Simulation summary

delafossite AgLuO2 / Boltzmann equation in r2SCAN / fractional contribution of intermode tunnelling to κph at T = 300 K from the phonon Boltzmann equation in r2SCAN: 0.80 % / κL,max/κL,min at 300 K (r2SCAN, BTE): 1.25 / lowest directional κL at 300 K (r2SCAN, phonon BTE): 11.99 W/(m·K) / ⟨Γ/ω⟩ (phonon BTE, r2SCAN, 300 K): 2.30 % / κl,avg (300 K, phonon BTE, r2SCAN): 12.98 W/(m·K) / mean phonon thermal conductivity κph at 300 K and 50 nm grain size calculated with the r2SCAN functional: 6.3 W/(m·K)
Ga4GeSb2Se (I-42m) / r2SCAN / atomic volume: 26.4 Å3/atom
Ca4TeSe3 (R3m), temperature: 300 / r2SCAN / maximum directional lattice thermal conductivity at 300 K from the Boltzmann transport equation with r2SCAN: 3.68 W/(m·K) / direction-averaged phonon thermal conductivity of the isotopically pure crystal at 300 K from the Boltzmann transport equation with r2SCAN: 3.08 W/(m·K) / fractional four-phonon contribution to the inverse lifetime of heat-carrying phonons at 300 K from Boltzmann transport theory at the r2SCAN level: 13.3 % / Λ at κ_cum/κL = 0.5 (r2SCAN phonon BTE, 300 K): 16.2 nm / r2SCAN phonon thermal conductivity in the a direction at 300 K from Boltzmann transport theory: 3.68 W/(m·K) / b-axis lattice thermal conductivity at 300 K from the Boltzmann transport equation with r2SCAN: 3.68 W/(m·K)
CaGa4O7 (C2/c), (201) surface / r2SCAN / surface formation energy: 1.19 J m⁻²
As6Mg4Rh7 (Im-3m) / r2SCAN / atomic volume: 15.5 Å3/atom [expt.: volume = 15.43 Å³/atom (diffraction)]
GaPSZn (R3m), temperature: 300, mass of: S, mass: 19.0 / Boltzmann equation in r2SCAN, with S's mass set to 19 / relative coherence contribution to the lattice thermal conductivity at 300 K (BTE, r2SCAN, one element's mass changed): 0.00 % / four-phonon scattering fraction for heat-carrying modes at 300 K from the Boltzmann transport equation with r2SCAN and an altered atomic mass for one element: 10.0 % / phonon mean free path at 50% cumulative lattice thermal conductivity at 300 K (BTE, r2SCAN, one element's mass changed): 295.3 nm / r2SCAN phonon thermal conductivity in the a direction at 300 K from Boltzmann transport theory with one element's mass artificially altered: 34.10 W/(m·K) / κL along b at 300 K (r2SCAN, phonon BTE, modified mass for one element): 34.10 W/(m·K) / lattice thermal conductivity along the c axis at 300 K (BTE, r2SCAN, one element's mass modified): 32.41 W/(m·K)
Mn2O6Pb (P-31m) / HSE06 / calculated Eg (direct): 2.38 eV / crystal density: 7.24 g/cm3 / formation energy with respect to competing phases: 10 meV per atom
Li8O6Ti (P63cm) / r2SCAN / maximum directional lattice thermal conductivity at 300 K from the Boltzmann transport equation with r2SCAN: 6.33 W/(m·K)
CuMnO4V (Cmcm) / PBEsol with ACBN0's U's / average ACBN0 Hubbard U on the p orbitals of the most electronegative anion: 7.1 eV
Ca2Sn3O8 (C2/m) / r2SCAN with the gap of HSE06, with independent particles / film k at 248 nm: 0.08 / index of refraction of the film at 248 nm: 2.11
Zr5Al3N (P63/mcm) / r2SCAN / photon-energy span of the hyperbolic band: 0.00 eV / chroma: 3 / CIELAB lightness: 77 / CIELAB a*: 1 / colour coordinate b*: 3 / minimum principal-axis plasma energy ħω_p,min: 1.86 eV
NiHf2N2 (I4/mmm) / the Boltzmann equation for a metal (on r2SCAN's electron-phonon coupling, with PBEsol's spin-orbit correction) / electron λ_mfp (300 K, r2SCAN, any SOC correction applied): 9.2 nm / ρph(300 K): 15.62 μΩ-cm / electrical resistivity of a square nanowire 8 nm wide at 300 K (r2SCAN, with any SOC correction): 25.9 μΩ-cm / Drude momentum relaxation time of electrons at 300 K in r2SCAN, with any spin-orbit coupling correction included: 12.9 fs / resistivity anisotropy ρ_max/ρ_min (r2SCAN, with any spin-orbit correction): 1.41 / phonon-limited resistivity at 300 K along the most conductive direction (r2SCAN, with any spin-orbit correction): 14.11 μΩ-cm
orthorhombic GdO3Sc / r2SCAN (remark: without LO-TO splitting) / highest phonon wavenumber at q = 0 (without LO–TO splitting): 664 cm-1 [expt.: highest zone-centre phonon = 669 cm⁻¹ (single crystal, polarized Raman scattering at room temperature)]
SbSiTe3 (R-3) / r2SCAN+rVV10 with the gap of HSE06, with independent particles / largest principal static electronic refractive index n(0): 4.19 / E0 (Wemple-DiDomenico model): 2.5 eV
Al3Os (P42/mnm), temperature: 300, mass of: Os, mass: 21.6 / Boltzmann equation in the hybrid HSE06, with Os's mass set to 21.6 / direction-averaged lattice thermal conductivity κ_lat at 300 K from the HSE06 phonon BTE with one element's atomic mass altered: 13.50 W/(m·K) / lattice thermal conductivity along the most conductive direction at 300 K from the Boltzmann transport equation (HSE06, atomic mass of one element changed): 13.67 W/(m·K) / lowest directional κL at 300 K from the HSE06 phonon Boltzmann transport equation with one element's mass modified: 13.16 W/(m·K) / ratio of maximum to minimum directional lattice thermal conductivity at 300 K from the Boltzmann transport equation with HSE06 and a modified atomic mass for one element: 1.04 / directionally averaged lattice thermal conductivity of the isotopically pure crystal at 300 K from the Boltzmann transport equation using HSE06, with an altered atomic mass for one element: 13.51 W/(m·K) / average phonon linewidth-to-frequency ratio at 300 K from the HSE06 Boltzmann transport equation with the mass of one element altered: 0.91 %
As3FMg5O12 (P63/m) / a fit to the RPA's screening (on r2SCAN's bands) / screening parameter: 1.41 Å⁻¹
Ba5YO6 (C2/m) / r2SCAN, from the optical spectrum / conduction-electron plasma energy: 2.58 eV
BiK3O3 (P213) / r2SCAN+rVV10 / bulk modulus B0: 24 GPa
Sr3Fe2O5 (Immm) / r2SCAN+U / crystal density: 5.18 g/cm3 / formation energy with respect to competing phases: 15 meV per atom
CaO8V3 (C2/m) / r2SCAN+U (remark: the magnetic order is undecided) / net spin moment: 0.08 μB per atom
GeO4Zr (I41/amd) / DD-r2SCANH with spin-orbit coupling / calculated bandgap energy: 7.33 eV
InS (Pnnm) / TASK / calculated bandgap energy: 2.37 eV [expt.: band gap = 1.9 eV (single crystal, 300 K, optical measurements)]
N2OTi6 (P-31m) / r2SCAN / shear modulus μ: 113 GPa / E-modulus: 285 GPa
AsCaLi (Pnma) / optB86b-vdW / atomic volume: 20.2 Å3/atom
Cd4Se5Zn (R3m) / evGW0 from r2SCAN / evGW0 direct band gap: 1.87 eV
YbSi2 (P6/mmm) / r2SCAN / E_f: -0.53 eV per atom
GeO8Si3 (P3221) / r2SCAN / energy of the next band above the CBM at the same k-point, relative to the CBM: 1.50 eV / smallest energy separation to the next band among states near the valence band maximum: 0.00 eV / minimum eigenvalue of the hole effective-mass tensor: 5.34 mₑ / hole effective mass in the heaviest direction: 27.9 mₑ / splitting between the spin-up and spin-down valence band maxima: 0.00 eV / separation ΔE between the top valence band and the next lower band at the hole band edge: 0.08 eV
MoTa3 (Fm-3m) / the bands' velocities (r2SCAN, with PBEsol's spin-orbit correction) / r2SCAN plasma energy including any spin-orbit correction: 8.14 eV
Mn3Ni2O8 (C2/m), temperature: 300, mass of: Mn, mass: 72.6 / Boltzmann equation in r2SCAN+U, with Mn's mass set to 72.6 (remark: without scattering by spins) / r2SCAN+U Boltzmann-transport lattice thermal conductivity κ_lat at 300 K, averaged over x, y and z, with the mass of one element artificially changed: 28.12 W/(m·K) / largest eigenvalue of the κl tensor at 300 K (Peierls–Boltzmann equation, r2SCAN+U, mass of one species rescaled): 34.30 W/(m·K) / κ_lat along the lowest-conductivity axis (T = 300 K, BTE, r²SCAN+U, mass of one atomic species changed): 16.59 W/(m·K) / r²SCAN+U Boltzmann-transport phonon thermal conductivity anisotropy factor (maximum/minimum) at 300 K with one element's atomic mass altered: 2.07 / mean lattice thermal conductivity κl at 300 K with all elements monoisotopic and one assigned a different mass (Boltzmann transport, r2SCAN with a Hubbard U): 28.46 W/(m·K) / κL along a at 300 K (r2SCAN+U BTE, one element's mass changed): 16.82 W/(m·K)
DyS3Sc (Pnma) / HSE06 (remark: 4f levels left out) / calculated bandgap energy: 2.73 eV
Hf3N2Sc (P-3m1) / symmetry alone (an inversion centre) / average spin splitting at the Fermi level (r2SCAN): 0.000 meV
Fe3Zn10 (Fmm2) / r2SCAN+DMFT at 600 K with a fixed double counting, paramagnetic, with an assumed rate for phonons / DMFT resistivity at 600 K: 193 μΩ-cm